First-principles data

When Ge2VO6 (P21/c) is calculated with r2SCAN+U, the ratio of bulk to shear moduli (K/G) is 1.23, the P-wave velocity VP is 5.58 km/s, the shear sound velocity is 3.49 km/s, the vm is 3.84 km/s, the Debye temperature (ΘD) is 494 K and the glass limit of κ_lat is 1.3 W m-1 K-1.
When In4Au2PdBa (R-3m) is calculated with r2SCAN (remark: metallic, and in good metals electrons carry most of the heat), the ratio of bulk to shear moduli (K/G) is 5.90, the P-wave velocity VP is 2.66 km/s, the shear sound velocity is 0.99 km/s, the vm is 1.12 km/s, the Debye temperature (ΘD) is 114 K and the glass limit of κ_lat is 0.30 W m-1 K-1.
When InSbSe (Pm) is calculated with r2SCAN+rVV10, the elastic stiffness constant C11 is 44.4 GPa, the elastic stiffness constant C12 is 17.7 GPa, the elastic stiffness constant C13 is 8.1 GPa, the elastic stiffness constant C22 is 68.6 GPa, the elastic stiffness constant C23 is 10.1 GPa and the elastic stiffness constant C33 is 27.8 GPa.
We ran r2SCAN on SnAg3Sr2 (Pmc21) and found that its Fermi-level DOS projected onto Sr 4d orbitals (per eV per Sr atom) is 0.71, its Fermi-level DOS projected onto Ag 4d orbitals (per eV per Ag atom) is 0.044, its Fermi-level DOS projected onto Sn 5s orbitals (per eV per Sn atom) is 0.055 and its Fermi-level DOS projected onto Sn 5p orbitals (per eV per Sn atom) is 0.93.
We ran r2SCAN on OsLu2Ba3O9 (P-3m1) and found that its formation energy is -2.9 eV/atom.
When LaOS (I4/mmm) is calculated with HSE06, the theoretical Eg is 3.0 eV. In experiments on LaOS (Cmce), the optical gap is 2.56 eV (the onset of absorption within the sulphur pairs, at an unstated temperature, by diffuse reflectance, on a powder).
When Pt5Cu3 (Cmmm) is calculated with r2SCAN, the energy width ΔE of the hyperbolic window is 0.00 eV and the average interband ε₂ between 800 and 2500 nm is 59.
When Zn3AuPdRhZr3 (P-6) is calculated with r2SCAN, the bulk modulus K is 141 GPa.
When AuMgO2 (Cmmm) is calculated with r2SCAN, the 400–700 nm absorption cross section per volume of a sphere in water in the small-particle limit is 3.4 μm²/μm³ and the 700–1350 nm absorption cross section per volume of a sphere in water in the small-particle limit is 3.0 μm²/μm³.
We ran r2SCAN on CrAsTe (P213) and found that its mean net atomic charge of Cr from Bader analysis is 1.01 e, its mean net atomic charge of As from Bader analysis is -0.62 e and its mean net atomic charge of Te from Bader analysis is -0.39 e.
When PaNiRbSe3 (Cmcm) is calculated with r2SCAN+rVV10, the number of 4p electrons per rubidium atom in filled states is 6.0, the DOS-weighted average of E − E_VBM over occupied Rb 4p states is -11.68 eV, the number of 3d electrons per nickel atom in filled states is 8.9, the DOS-weighted average of E − E_VBM over occupied Ni 3d states is -1.18 eV, the number of 6d electrons per protactinium atom in filled states is 2.9 and the number of 5f electrons per protactinium atom in filled states is 1.7.
We ran r2SCAN+U on UNaCs2OF5 (I4mm) and found that its average atomic basin volume of cesium from Bader analysis is 33.5 Å^3, its average atomic basin volume of sodium from Bader analysis is 8.4 Å^3, its average atomic basin volume of uranium from Bader analysis is 17.4 Å^3, its average atomic basin volume of oxygen from Bader analysis is 17.9 Å^3 and its average atomic basin volume of fluorine from Bader analysis is 16.5 Å^3.